Calculated properties

Ti3WN4 (space group #99), no spin / r2SCAN meta-GGA / volume 10 Å³/atom
SrAg10Al2 (space group Fmmm) / r2SCAN meta-GGA / volume 19 Å³/atom
AgAlSnTe4 (space group #82) / r2SCAN meta-GGA / volume 34 Å³/atom
niccolite (nickel arsenide) / r²SCAN+rVV10 / volume 14 Å³/atom; vs expt.: volume = 14.07 Å³/atom (diffraction)
LuAP (space group #62) / HSE06 hybrid DFT / volume 10 Å³/atom
RbNiCoF6 (space group #74) / r²SCAN+U / volume 15 Å³/atom
BaSi4O9 (space group #150) / r2SCAN meta-GGA / volume 12 Å³/atom
Al2SnGeS6 (space group #43) / r²SCAN+rVV10 / volume 23 Å³/atom